Simulation summary

* hexagonal iron monogermanide, biaxially strained by +3% in the (10-10) plane: WC density of states within about 0.2 eV of the Fermi energy 0.873 states/eV per atom, spin polarization ratio near the Fermi energy -34.33 %, maximum site-projected spin moment 1.718 μ_B; vs experiment: unstrained FeGe (P6/mmm): ordered moment 1.6 μB (single crystal, for Fe, 4.2 K, single-crystal neutron diffraction)
* tetragonal Ag2Zr2Ca (space group #139): rev-vdW-DF2 density of states within about 0.2 eV of the Fermi energy 1.058 states/eV per atom
* rhombohedral Zn4MgS4Te (space group #160), constrained to the CdZn4S4Te lattice: HSEsol+SOC calculated E_gap 0.74 eV
* orthorhombic Lu2S2Te (space group #71): LAK calculated E_gap 2.25 eV
* monoclinic Zn5MgS2Se4 (space group #8): PBEsol εs 9.3
* tetragonal Pd2PtSc (space group #123): SCAN density of states within about 0.2 eV of the Fermi energy 0.704 states/eV per atom, average vF 3.771 10⁵ m/s
* MgZrN2 (space group R-3m), -2% biaxial strain in the (0001) plane: PET-OMat-S (machine-learned potential) energy relative to the unstrained structure 14.26 meV/atom, average in-plane stress (tensile positive) -10.04 GPa
* rhombohedral AlCd3ScO6 (space group #160): HSE06 (remark: doubtful: it includes the strain energy of another functional's geometry) E_form -2.04 eV atom⁻¹
* orthorhombic HfYNO2 (space group #24): HSE06 volume 12.9 Å³ per atom
* monoclinic ordered In0.5Ga0.5Sb (space group #10): r2SCAN calculated E_gap 0.00 eV; vs experiment: In0.5Ga0.5Sb (alloy, F-43m): band gap 0.34 eV
* tetragonal TiZn (space group #129): LDA density of states within about 0.2 eV of the Fermi energy 0.748 states/eV per atom, average vF 3.063 10⁵ m/s
* monoclinic Zn6Te5O (space group #6): r2SCAN ρ_calc 5.702 g/cm³, average nearest-neighbor distance ⟨dNN⟩ 2.412 angstrom, unit-cell parameter a 7.178 angstrom, cell length b 4.195 angstrom, length of lattice vector c 10.39 angstrom, lattice parameter β (conventional cell) 103.2 °
* rhombohedral Zr2CO (space group #166), at 2 GPa: r2SCAN unit-cell parameter a 3.272 angstrom, length of lattice vector c 16.23 angstrom, ρ_calc 6.966 g/cm³, average nearest-neighbor distance ⟨dNN⟩ 2.294 angstrom, shortest Zr–neighbor distance in the first coordination shell 2.262 angstrom, longest Zr–X distance (X = first-shell neighbor) 2.388 angstrom
* hexagonal Ni2Y2GeSi (space group #187), constrained to the La2Ni2GeSi lattice: r2SCAN lowest zone-centre optic mode frequency (negative when imaginary) 72.31 cm-1
* tetragonal AlNbW2 (space group #131): r2SCAN ρ_calc 12.71 g/cm³, average nearest-neighbor distance ⟨dNN⟩ 2.584 angstrom, unit-cell parameter a 5.060 angstrom, length of lattice vector c 4.976 angstrom, Nb-site bond length averaged over the 2 nearest neighbours 2.488 angstrom
* In3AlAsSb3 (space group P3m1): HSE12s volume 31.8 Å³ per atom